LiHfPdAl (F-43m, #216)
functional: DFT (r2SCAN)
volume: 15.5 Å³/atom

CuGaSe2 (P3m1)
functional: PET-MAD-S 1.6 (machine-learned potential)
volume: 22.1 Å³/atom
experiment: CuGaSe2 (I-42d): volume 21.76 Å³/atom (293 K, diffraction)

EuIrCuZn (R3m, #160)
functional: MACE-MPA-0 (machine-learned potential)
volume: 20.5 Å³/atom

Mg3AlGaSe6 (R3m)
functional: OFR2
volume: 24.0 Å³/atom

Ti4Zn (I4/mmm, #139)
functional: r2SCAN+D3(BJ)-ATM
volume: 16.3 Å³/atom

Sc3VO4Br4 (Fmm2, #42), at 1.5 gigapascals
functional: vdW-DF2
volume: 20.3 Å³/atom

HfNi2Si2 (I4/mmm)
functional: DFT-PBEsol
volume: 13.2 Å³/atom

ZrAgZn (P-6m2)
functional: DFT-PBEsol
volume: 17.2 Å³/atom

ordered Cs1.5Rb0.5LiP (Pm, #6), +1.5% [100] uniaxial strain
functional: DFT-PBEsol
volume: 33.1 Å³/atom

Sc2Si (P6_3/mmc, #194)
functional: hybrid DFT (HSE06)
volume: 19.0 Å³/atom

gallium(III) sulfide (Imm2, #44)
functional: MACE-MPA-0 (machine-learned potential)
volume: 23.0 Å³/atom
experiment: Ga2S3 (Cc): volume 21.34 Å³/atom (294 K, diffraction)

ordered Ge0.25Si0.75 (P-4m2, #115)
functional: PET-MAD-S 1.6 (machine-learned potential)
volume: 20.8 Å³/atom

In4BSb5 (Imm2, #44), (001) plane strained biaxially by +0.5%
functional: DFT (r2SCAN)
volume: 31.4 Å³/atom

TiNiPtAl (F-43m, #216)
functional: DFT (r2SCAN)
volume: 13.9 Å³/atom

ScInAl2O6 (P-3m1, #164), at 12 gigapascals
functional: DFT (r2SCAN)
volume: 10.1 Å³/atom

LiLaNBr (R3m, #160)
functional: DFT-PBEsol
volume: 20.9 Å³/atom